{"compound": "LuUC₂", "space_group": "R-3m", "method": "PBEsol", "mean atomic volume [Å³ per atom]": 14.7}
{"compound": "Pd₆S", "space_group": "P-31c", "method": "r²SCAN+rVV10", "calculated density [g/cm^3]": 10.54, "formation energy ΔEcp relative to the most competing phases [meV per atom]": 12, "E_coh per atom [eV/atom]": 4.40, "DOS at the Fermi level [per eV per atom]": 0.58}
{"compound": "Li2TcCl6", "space_group": "P-31m", "method": "LDA", "TDDFT reflectance at 58.4 nm [%]": 11.4, "TDDFT reflectance at 30.4 nm [%]": 0.27, "attenuation length at a wavelength of 58.4 nm from time-dependent DFT [nm]": 9.1, "attenuation length at a wavelength of 30.4 nm from time-dependent DFT [nm]": 87.1, "optical penetration depth at 30.4 nm divided by that at 58.4 nm": 9.6}
{"compound": "SrYS₂", "space_group": "R-3m", "method": "r2SCAN", "calculated density [g/cm^3]": 4.21, "formation energy ΔEcp relative to the most competing phases [meV per atom]": 29, "DOS at the Fermi level [per eV per atom]": 0.35}
{"compound": "MgRh₆P₄", "space_group": "P-6m2", "method": "r²SCAN+rVV10", "formation energy from the elements [eV/atom]": -0.81}
{"compound": "CaPd2H2", "space_group": "Immm", "method": "r2SCAN", "calculated density [g/cm^3]": 6.67, "E_coh per atom [eV/atom]": 3.44, "DOS at the Fermi level [per eV per atom]": 0.249}
{"compound": "KBeNbO₄", "space_group": "Pna2₁", "method": "r2SCAN", "calculated density [g/cm^3]": 3.21, "formation energy ΔEcp relative to the most competing phases [meV per atom]": 111, "E_coh per atom [eV/atom]": 5.93}
{"compound": "CaB₂O₃F₂", "space_group": "P31m", "method": "HSE06", "computed band gap [eV]": 8.86}
{"compound": "GeAs₂S", "space_group": "Pmn2₁", "method": "r²SCAN+rVV10", "mh* along the heaviest direction [m_e]": 1.42, "splitting between the top two valence bands at the VBM [eV]": 1.05, "minimum energy separation to the next conduction band for states near the CBM [eV]": 1.52, "smallest separation ΔE_min to the next band for near-edge hole states [eV]": 0.58, "average in-plane mh* [m_e]": 0.33}
{"compound": "Ba₂PtTe", "space_group": "Fm-3m", "method": "r2SCAN", "mean atomic volume [Å³ per atom]": 33.3}
{"compound": "CaAu₂", "space_group": "I4/mmm", "method": "r2SCAN", "net magnetization [Bohr magnetons per atom]": 0.00}
{"compound": "Ca₂BCF₃", "space_group": "Pcca", "method": "r²SCAN+rVV10 with independent particles and HSE06's gap", "high-frequency dielectric constant ε∞ in the independent-particle approximation": 4.79, "polarization anisotropy of the absorption onset [eV]": 2.48, "maximum theoretical power conversion efficiency (PCE) of a solar absorber layer 500 nm thick [%]": 26.1, "α at λ = 589 nm [per μm]": 33.66}
{"compound": "NbO(AsO₄)", "space_group": "P4/n", "method": "r2SCAN", "calculated density [g/cm^3]": 4.67, "formation energy ΔEcp relative to the most competing phases [meV per atom]": -49, "E_coh per atom [eV/atom]": 5.47}
{"compound": "chalcopyrite copper gallium sulfide", "lab value": "band gap = 2.5 eV (chalcopyrite, 298 K)", "method": "HSE06", "computed minimum vertical gap between the valence and conduction bands [eV]": 2.20}
{"compound": "beta-silver cadmium iodide", "space_group": "I-42m", "method": "r²SCAN+rVV10", "frequency of the lowest Γ-point optical mode [cm^-1]": 31, "wavenumber of the highest vibrational mode at the Brillouin zone center with TO–LO splitting [cm^-1]": 153, "mean polar phonon frequency [cm^-1]": 68}
{"compound": "Li₂PtO₃ (lithium platinate)", "space_group": "C2/m", "system": "temperature: 300, grain: 20", "method": "Boltzmann equation in PET-MAD (on a structure that the potential relaxed and DFT didn't)", "Λ at κ_cum/κL = 0.5 (MLP-based phonon BTE, 300 K) [nm]": 11.6, "average lattice thermal conductivity at room temperature for a grain size of 20 nm (BTE, machine-learning potential) [W m-1 K-1]": 2.1}
{"compound": "anti-Ruddlesden–Popper Ca₄Bi₂O", "method": "r²SCAN+rVV10, averaged at 300 K", "mean hole effective mass mh* [m_e]": 0.37}
{"compound": "ScVGeH", "space_group": "I4/mmm", "method": "r2SCAN", "300 K resistivity of 8-nm-wide square nanowires calculated with the r²SCAN functional [μΩ cm]": 35.7}
{"compound": "NaMg2TcN4", "space_group": "Pmn21", "method": "r2SCAN", "calculated density [g/cm^3]": 3.46, "formation energy ΔEcp relative to the most competing phases [meV per atom]": -38, "E_coh per atom [eV/atom]": 4.38}
{"compound": "BaPb3Ti4O12", "space_group": "I4mm", "system": "temperature: 300, bands: hse06, carriers: holes, doping: 19", "method": "r²SCAN's bands fitted to HSE06's (with spin-orbit coupling)", "bandgap of the input band structure (HSE06 with SOC) [eV]": 3.18}
{"compound": "AlSbO₄ (aluminum antimonate)", "space_group": "Pnc2", "method": "HSE06", "mean atomic volume [Å³ per atom]": 10.0}
{"compound": "NaSbO₂ (sodium antimonite)", "space_group": "C2/c", "method": "r2SCAN", "computed Kane energy parameter of the lowest vertical band-to-band transition [eV]": 0.00}
{"compound": "PtGeTe₃", "space_group": "R3m", "method": "optB86b-vdW", "formation energy from the elements [eV/atom]": -0.25}
{"compound": "KIr₂As₂", "space_group": "I4/mmm", "method": "PBEsol", "e-ph-limited resistivity at room temperature, minimised over current direction [μΩ cm]": 23.82, "electrical resistivity anisotropy ratio (max/min)": 4.24, "Ziman resistivity ρe-ph at T = 77 K [μΩ cm]": 5.93, "relative temperature coefficient of the electron-phonon resistivity, d(ln ρ)/dT, at room temperature [% per K]": 0.35, "Drude scattering time τ at room temperature [fs]": 13.1, "plasma frequency (PBEsol) [eV]": 3.42}
{"compound": "Ca₂Mg₄Zn₅", "space_group": "Ibam", "method": "PBEsol", "calculated density [g/cm^3]": 3.72, "DOS at the Fermi level [per eV per atom]": 0.50}
{"compound": "hcp zirconium", "lab value": "density = 6.506 g/cm³ (hexagonal, 293 K), cohesive energy = 145.5 kcal/mol, or 6.309 eV per atom (α, A3, heat of sublimation at 298 K)", "method": "r2SCAN", "calculated density [g/cm^3]": 6.45, "E_coh per atom [eV/atom]": 5.68, "DOS at the Fermi level [per eV per atom]": 0.764}
{"compound": "Cu₂WS₄ (copper tungsten sulfide)", "space_group": "P-42m", "lab value": "Cu2WS4 (I-42m): optical gap = 2.1 eV (roughly, at an unstated temperature, by diffuse reflectance, on a powder)", "method": "HSE06", "computed band gap [eV]": 2.20}
{"compound": "Ba3Ir2B2", "space_group": "I4/mcm", "method": "r2SCAN", "current spin polarization (I_maj − I_min)/(I_maj + I_min) [%]": 0.0, "ωp,min over all directions [eV]": 1.53, "largest principal plasma frequency [eV]": 2.61, "bulk resistivity times mean free path, ρ0λ [10⁻¹⁶ Ω m²]": 30.3, "ρλ along the best axis [10⁻¹⁶ Ω m²]": 24.4, "product of bulk resistivity and mean free path along the least favourable axis [10⁻¹⁶ Ω m²]": 58.5}
{"compound": "ScTaO₄ (scandium tantalate)", "space_group": "C2/m", "method": "HSE06", "computed minimum vertical gap between the valence and conduction bands [eV]": 5.83}
{"compound": "ZrCu₃Si₂", "space_group": "P4/nmm", "method": "r2SCAN", "intrinsic resistivity at 300 K [μΩ cm]": 14.3}
{"compound": "chromium aluminum carbide MAX phase", "space_group": "P6₃/mmc", "lab value": "linear thermal expansion coefficient = 12.8 10⁻⁶/K (211 MAX phase, polycrystal, dilatometry)", "method": "PBEsol, quasi-harmonic to first order", "direction-averaged linear CTE at room temperature from PBEsol [ppm/°C]": 7.4, "DFT-PBEsol average linear TEC in the range 300–1000 K [ppm/°C]": 8.9, "average Grüneisen parameter at room temperature (PBEsol)": 1.45, "(∂P/∂T)_V at room temperature from PBEsol [MPa/K]": 4.31}
{"compound": "La3AsBr3", "space_group": "Pm-3m", "method": "phonons alone in r²SCAN, at 300 K", "electron MFP at room temperature from r²SCAN [nm]": 5.4}